With DFT-LDA, we obtain for C22H14N2O2S (space group C2/c) (+1.6% biaxial strain in the (100) plane, other dimensions held) a calculated band gap of 1.6 eV. With BEEF-vdW, we obtain for Lu5Se4S (space group I4/mmm) (-3% biaxial strain in the (001) plane) a calculated band gap of 0.0 eV. Calculations on Ba$_3$Lu$_2$Se$_6$ (space group I4/mmm, No. 139) with HSE06 hybrid DFT yield a calculated band gap of 2.0 eV. With r2SCAN meta-GGA, we obtain for Ag$_2$Au$_5$ (space group R$\bar{3}$m, No. 166) a calculated band gap of 0.0 eV. With vdW-DF-cx, we obtain for ε-Au$_3$In a calculated band gap of 0.0 eV. With MS2, we obtain for Fe2Mo (space group P63/mmc) (+0.75% biaxial strain in the (11-20) plane) a calculated band gap of 0.0 eV. With HSE06 hybrid DFT, we obtain for Hg2Sn2S3Te (space group P4mm) a calculated band gap of 0.0 eV. Calculations on Zr$_2$Te (space group Cmcm, No. 63) ((010)-plane biaxial strain: +1.5%) with rMS-RPBEl yield a calculated band gap of 0.0 eV. With r2SCAN meta-GGA, we obtain for tungstia (space group Pbcn, No. 60) (+1.2% uniaxial deformation along [001]) a calculated band gap of 2.0 eV. In experiments on unstrained WO3 (P21/c), the band gap is 2.8 eV (approximate). With HSE06 hybrid DFT, we obtain for Ti2ZnGa3 (space group Cmmm) (-0.5% uniaxial strain along [100]) a calculated band gap of 0.0 eV. With PBEsol+D3(BJ), we obtain for AgAuS (space group P2$_1$/m, No. 11) a calculated band gap of 0.2 eV. With r2SCAN meta-GGA, we obtain for ordered Mg$_{0.5}$Zn$_{0.5}$O (space group Cm, No. 8) (+1.6% biaxial strain in (001), no Poisson relaxation) a calculated band gap of 2.3 eV. Experiment gives Mg0.5Zn0.5O (alloy, P63mc) a band gap of 4.5 eV (film). With ωB97X, we obtain for β-RbCrCl$_3$ (space group C2/m, No. 12) a calculated band gap of 8.4 eV. Calculations on Mn$_5$Fe$_2$Ni$_3$ (space group P4/mmm, No. 123) with HSE06 hybrid DFT yield a calculated band gap of 0.0 eV. With HSE06 hybrid DFT, we obtain for Te (space group P3121) a calculated band gap of 1.0 eV. Measurements on it find a band gap of 0.33 eV (298 K). Calculations on CaIrPd (space group Imma, No. 74) (at the lattice parameters of CaIrNi) with HSE06 hybrid DFT yield a calculated band gap of 0.0 eV.